r2SCAN+rVV10 run on La-Rh-Ga compound LaRhGa4 (space group #51) finished: atomic volume = 18.7 A^3/atom
r2SCAN+rVV10 run on IrSb2 (space group P21/c) finished: atomic volume = 22.1 A^3/atom
r2SCAN0 run on K2NiF4-type Ca2SiO4 (space group I4/mmm) finished: atomic volume = 10.4 A^3/atom [lab value: Ca2SiO4 (P21/c): volume = 14.02 Å³/atom (298 K, diffraction)]
DFT-HSE06 run on Zn2TeO5 (space group #15) finished: atomic volume = 11.2 A^3/atom